Simulation summary

Formula & Symmetry & Case & Method & Result & measured \\
\hline
mullite-type Al4Bi2O9 & - & +1% (001) biaxial strain & DFT (PBEsol) & unit cell dimension a 7.768 Å; lattice parameter b 8.231 Å; lattice parameter c 5.681 Å; density 6.125 g cm⁻³; average nearest-neighbor distance 1.861 Å; minimum first-shell distance around O 1.751 Å & Al4Bi2O9 (Pbam): a = 7.722, b = 8.112, c = 5.703 Å (diffraction, on the paper's own axes); unstrained Al4Bi2O9 (Pbam): density = 6220 kg/m³ \\
As2OTe2 & P4/nmm & at 4 GPa & PBE+D3(BJ) & unit cell dimension a 3.823 Å; lattice parameter c 14.13 Å; density 6.771 g cm⁻³; average nearest-neighbor distance 2.462 Å; minimum first-shell distance around O 2.196 Å; maximum first-shell O–neighbour separation r_max 2.196 Å & - \\
Bi2AuAgK4 & C2/m, #12 & - & r2SCAN meta-GGA & unit cell dimension a 8.216 Å; lattice parameter b 10.66 Å; lattice parameter c 6.471 Å; density 5.151 g cm⁻³; average nearest-neighbor distance 3.191 Å; conventional unit-cell parameter β 90.59 degrees & - \\
1T-PtSe2 & - & -0.75% (0001) biaxial strain & PBE+D3(BJ) & unit cell dimension a 3.743 Å; lattice parameter c 4.868 Å; density 9.924 g cm⁻³; average nearest-neighbor distance 2.520 Å; minimum first-shell distance around Pt 2.520 Å; maximum first-shell Pt–neighbour separation r_max 2.520 Å & unstrained PtSe2 (P-3m1): density = 9.53 g/cm³; unstrained PtSe2 (trigonal, C6, P-3m1): a = 3.724, c = 5.062 Å \\
nitratine (NaNO3) & - & -0.75% (0001) biaxial strain & DFT (PBEsol) & unit cell dimension a 5.075 Å; lattice parameter c 16.59 Å; density 2.289 g cm⁻³; average nearest-neighbor distance 1.486 Å; minimum first-shell distance around O 1.261 Å; maximum first-shell O–neighbour separation r_max 1.261 Å & unstrained NaNO3 (R-3c): a = 5.066, c = 16.593 Å (120 K, neutron diffraction), density = 2.257 g/cm³ (trigonal) \\
Ti2TaZrSi4 & Cmmm, #65 & - & DFT (PBEsol) & unit cell dimension a 7.346 Å; lattice parameter b 8.931 Å; lattice parameter c 3.754 Å; density 6.476 g cm⁻³; average nearest-neighbor distance 2.617 Å; minimum first-shell distance around Ta 2.585 Å & - \\
Mo2WReS8 & P-6m2, #187 & - & PBE+D3(BJ) & unit cell dimension a 3.146 Å; lattice parameter c 24.00 Å; density 6.605 g cm⁻³; average nearest-neighbor distance 2.400 Å & - \\
NiHg3O4 & P63mc, #186 & - & PBE+U & unit cell dimension a 7.262 Å; lattice parameter c 5.791 Å & - \\
Al2Ga3InN6 & Cm, #8 & -3% (010) biaxial strain & DFT (PBEsol) & unit cell dimension a 16.27 Å; lattice parameter b 3.283 Å; lattice parameter c 5.050 Å; density 5.687 g cm⁻³; average nearest-neighbor distance 1.901 Å; minimum first-shell distance around Ga 1.895 Å & - \\
Ti2SrBaO6 & Fm-3m, #225 & +2% (111) biaxial strain & DFT (PBE) & unit cell dimension a 8.058 Å; density 5.293 g cm⁻³; average nearest-neighbor distance 2.176 Å; minimum first-shell distance around Ba 2.820 Å; maximum first-shell Ba–neighbour separation r_max 2.877 Å; ε⊥ (normal to the (111) plane) -1.045 % & - \\
WGeSi & Pm, #6 & - & DFT (PBE) & unit cell dimension a 4.657 Å; lattice parameter b 4.652 Å; lattice parameter c 8.063 Å; density 10.82 g cm⁻³; average nearest-neighbor distance 2.636 Å; conventional unit-cell parameter β 90.10 degrees & - \\
ZrC & P63/mmc, #194 & pressure: 10 GPa & r2SCAN meta-GGA & unit cell dimension a 3.323 Å; lattice parameter c 5.238 Å; density 6.846 g cm⁻³; average nearest-neighbor distance 2.323 Å & ZrC (Fm-3m) at ambient pressure: density = 6.73 g/cm³ \\
AlV4C3 MAX phase & - & +4.5% (0001) biaxial strain & DFT (PBE) & unit cell dimension a 3.057 Å; lattice parameter c 22.19 Å; density 4.933 g cm⁻³; average nearest-neighbor distance 2.164 Å; minimum first-shell distance around C 2.037 Å; maximum first-shell C–neighbour separation r_max 2.138 Å & unstrained AlV4C3 (P63/mmc): a = 2.93, c = 22.74 Å, density = 5.16 g/cm³ (theoretical density from lattice parameters) \\
ReMoW2S8 & P-6m2, #187 & -1% (0001) biaxial strain & PBE+D3(BJ) & unit cell dimension a 3.117 Å; lattice parameter c 24.20 Å; density 7.389 g cm⁻³; average nearest-neighbor distance 2.399 Å; minimum first-shell distance around S 2.393 Å; maximum first-shell S–neighbour separation r_max 2.402 Å & - \\
HfWTe4 & P3m1, #156 & pressure: 6 GPa & rev-vdW-DF2 & unit cell dimension a 3.622 Å; lattice parameter c 12.99 Å; density 9.817 g cm⁻³; average nearest-neighbor distance 2.775 Å; minimum first-shell distance around Te 2.738 Å; maximum first-shell Te–neighbour separation r_max 2.819 Å & - \\
Ta3Ca2NaO10 & P4/mmm, #123 & - & DFT (PBE) & unit cell dimension a 3.920 Å; lattice parameter c 15.10 Å; density 5.771 g cm⁻³; average nearest-neighbor distance 2.073 Å & - \\